First-principles data

At the HSE03 level, the Ti$_\text{Sn}$ defect in ordered Sn$_{0.5}$Si$_{0.5}$O$_{2}$ (P-42$_{1}$m) (substitution level 1/4) shows a theoretical maximum bandgap in the neighbourhood of the Fermi energy of 3.342 eV and a theoretical energy separation between the highest filled and lowest empty states of 3.342 eV. According to PBE0@PBE, the Si$_\text{Ge}$[0] defect in ordered Ge$_{0.25}$Si$_{0.75}$O$_{2}$ (P2/m) (supercell size: 48 atoms) has a theoretical maximum bandgap in the neighbourhood of the Fermi energy of 6.767 eV and a theoretical energy separation between the highest filled and lowest empty states of 6.767 eV. At the r2SCAN meta-GGA level, ordered Sn$_{0.25}$Si$_{0.75}$C (R3m) shows a theoretical maximum bandgap in the neighbourhood of the Fermi energy of 0.850 eV and a theoretical energy separation between the highest filled and lowest empty states of 0.850 eV. According to HSE06@PBE, ordered CdTe$_{0.5}$Se$_{0.5}$ (P-4m2) has a theoretical maximum bandgap in the neighbourhood of the Fermi energy of 1.066 eV and a theoretical energy separation between the highest filled and lowest empty states of 1.066 eV. As measured, undoped SiO2 (phase not stated) has a band gap of 9.2 eV. According to PW91, the S$_\text{O}$ defect (site 2 of 2) in SiO$_{2}$ (silicon(IV) oxide) (P6$_{3}$22) (substitution level 1/24) has a theoretical maximum bandgap in the neighbourhood of the Fermi energy of 4.227 eV and a theoretical energy separation between the highest filled and lowest empty states of 4.227 eV. At the HSE06@PBE level, monoclinic AlNbO4 (C2/m) shows a theoretical maximum bandgap in the neighbourhood of the Fermi energy of 5.557 eV and a theoretical energy separation between the highest filled and lowest empty states of 5.557 eV. At the rSCAN level, the Ga$_\text{Te}$[0] defect in Li$_{3}$SrGaTe$_{4}$ (P-43m) (supercell size: 36 atoms) (remark: doubtful) shows a theoretical maximum bandgap in the neighbourhood of the Fermi energy of 0.733 eV. At the r²SCAN+rVV10 level, GaAlPSb (Cm) (under -1.5% of biaxial strain in the (10-10) plane (on the ordered crystal's own axes)) shows a theoretical maximum bandgap in the neighbourhood of the Fermi energy of 0.487 eV and a theoretical energy separation between the highest filled and lowest empty states of 0.487 eV. In the lab, RuAsP (phase not stated) shows a band gap of 0.8 eV. According to DFT (PBEsol), RuAsP (Pmn2$_{1}$) has a theoretical maximum bandgap in the neighbourhood of the Fermi energy of 0.472 eV and a theoretical energy separation between the highest filled and lowest empty states of 0.472 eV. In the lab, Mg2SiO4 (forsterite, Pnma) shows a band gap of 8.7 eV (300 K, normal-incidence specular reflectance). At the PBEsol0 level, Mg2SiO4 (Fd-3m) shows a theoretical maximum bandgap in the neighbourhood of the Fermi energy of 7.287 eV and a theoretical energy separation between the highest filled and lowest empty states of 7.287 eV. According to PBE0@PBE, ordered Mg$_{0.5}$Cd$_{0.25}$Zn$_{0.25}$O (P4mm) has a theoretical maximum bandgap in the neighbourhood of the Fermi energy of 2.472 eV and a theoretical energy separation between the highest filled and lowest empty states of 2.472 eV. At the DFT (PBE) level, SnSi5C6 (P3m1) shows a theoretical maximum bandgap in the neighbourhood of the Fermi energy of 0.781 eV and a theoretical energy separation between the highest filled and lowest empty states of 0.781 eV. At the HSE06@PBE level, calcite lutetium orthoborate shows a theoretical maximum bandgap in the neighbourhood of the Fermi energy of 7.148 eV and a theoretical energy separation between the highest filled and lowest empty states of 7.148 eV. At the PBE+D3(BJ) level, the V$_\text{H}$[0] defect in gamma-HAlO$_{2}$ (Cmc2$_{1}$) (+0.8% biaxial strain in the (010) plane, 32-atom supercell) shows a theoretical maximum bandgap in the neighbourhood of the Fermi energy of 5.074 eV and a theoretical energy separation between the highest filled and lowest empty states of 0.128 eV. According to HSE06@PBE, a neutral O vacancy in KPd2O3 (R-3m) (24-atom cell) has a theoretical maximum bandgap in the neighbourhood of the Fermi energy of 0.915 eV and a theoretical energy separation between the highest filled and lowest empty states of 0.915 eV. At the HSE06@PBE level, ordered WS$_{0.25}$Se$_{1.75}$ (P3m1) shows a theoretical maximum bandgap in the neighbourhood of the Fermi energy of 1.181 eV and a theoretical energy separation between the highest filled and lowest empty states of 1.181 eV. At the r²SCAN+D3(BJ) level, ordered WS$_{0.8}$Se$_{0.4}$Te$_{0.8}$ (Cm) shows a theoretical maximum bandgap in the neighbourhood of the Fermi energy of 1.018 eV and a theoretical energy separation between the highest filled and lowest empty states of 1.018 eV. When Cd0.25Zn0.75S (alloy, P63mc) is measured, the band gap is 3.2 eV (film, optical absorption). According to DFT-LDA, the Cd$_\text{Zn}$[0] defect in ordered Cd$_{0.25}$Zn$_{0.75}$S (P-43m) (supercell size: 32 atoms) has a theoretical maximum bandgap in the neighbourhood of the Fermi energy of 1.598 eV and a theoretical energy separation between the highest filled and lowest empty states of 1.598 eV. At the HSE06@PBE level, HP3-silicon(IV) sulfide shows a theoretical maximum bandgap in the neighbourhood of the Fermi energy of 4.297 eV and a theoretical energy separation between the highest filled and lowest empty states of 4.297 eV. At the DFT (PBEsol) level, Si substituting for N (site 2 of 3) in GaAl5N6 (P31m) (1 in 18) shows a theoretical maximum bandgap in the neighbourhood of the Fermi energy of 1.381 eV and a theoretical energy separation between the highest filled and lowest empty states of 0.000 eV. According to rev-vdW-DF2, the As$_\text{Te}$ defect (site 3 of 3) in ordered MoSe$_{0.5}$Te$_{1.5}$ (P3m1) (doped with 8.33% arsenic) has a theoretical maximum bandgap in the neighbourhood of the Fermi energy of 0.398 eV and a theoretical energy separation between the highest filled and lowest empty states of 0.000 eV. At the DFT (PBE) level, GaAl2Sb3 (P3m1) shows a theoretical maximum bandgap in the neighbourhood of the Fermi energy of 0.373 eV and a theoretical energy separation between the highest filled and lowest empty states of 0.373 eV. At the HSE03 level, Zn substituting for B (site 1 of 4) in AlGaB4N6 (Pm) (1 in 8) shows a theoretical maximum bandgap in the neighbourhood of the Fermi energy of 2.991 eV, a theoretical energy separation between the highest filled and lowest empty states of 0.095 eV, a total spin magnetic moment of the cell of 0.998 μ_B and a largest on-site spin moment of 0.314 μ_B. According to LDA+U, Ta$_{2}$NbVO$_{10}$ (Pm) has a theoretical maximum bandgap in the neighbourhood of the Fermi energy of 1.761 eV and a theoretical energy separation between the highest filled and lowest empty states of 1.761 eV. According to PBE0@PBE, the S$_\text{N}$ defect in LiH$_{2}$N (C2) (substitution level 1/8) (remark: doubtful) has a theoretical maximum bandgap in the neighbourhood of the Fermi energy of 2.681 eV. According to TPSS, K2NiF4-type Sr$_{2}$MnO$_{4}$ has a theoretical maximum bandgap in the neighbourhood of the Fermi energy of 0.863 eV and a theoretical energy separation between the highest filled and lowest empty states of 0.863 eV. According to PBE0@PBE, the Ga$_\text{Al}$[0] defect (site 1 of 3) in ordered Ga$_{0.5}$Al$_{0.5}$N (P3m1) (supercell size: 48 atoms) has a theoretical maximum bandgap in the neighbourhood of the Fermi energy of 4.404 eV and a theoretical energy separation between the highest filled and lowest empty states of 4.404 eV. According to DFT-LDA, the In$_\text{Al}$[0] defect (site 1 of 2) in ordered In$_{0.5}$AlGa$_{0.5}$S$_{3}$ (R3) (supercell size: 30 atoms) has a theoretical maximum bandgap in the neighbourhood of the Fermi energy of 1.590 eV and a theoretical energy separation between the highest filled and lowest empty states of 1.590 eV. At the PBE0 level, ordered MoS$_{0.5}$Se$_{0.5}$Te (P3m1) shows a theoretical maximum bandgap in the neighbourhood of the Fermi energy of 1.666 eV and a theoretical energy separation between the highest filled and lowest empty states of 1.666 eV. As measured, ScNbO4 (monoclinic wolframite-type, P2/c) has a band gap of 4.8 eV (powder, UV-vis diffuse reflectance). According to DFT (PBE), ScNbO4 (Pmc21) has a theoretical maximum bandgap in the neighbourhood of the Fermi energy of 3.115 eV and a theoretical energy separation between the highest filled and lowest empty states of 3.115 eV. According to DFT (PBEsol), the N$_\text{O}$ defect (site 3 of 5) in Sc$_{4}$Y$_{2}$O$_{9}$ (R3) (doped with 11.1% nitrogen) has a theoretical maximum bandgap in the neighbourhood of the Fermi energy of 2.386 eV and a theoretical energy separation between the highest filled and lowest empty states of 0.826 eV. According to PBE0, the V$_\text{O}$[0] defect (next to 1 Ge and 2 Ti) in TiGeO$_{4}$ (Cmmm) (supercell size: 24 atoms) has a theoretical maximum bandgap in the neighbourhood of the Fermi energy of 3.115 eV and a theoretical energy separation between the highest filled and lowest empty states of 3.115 eV.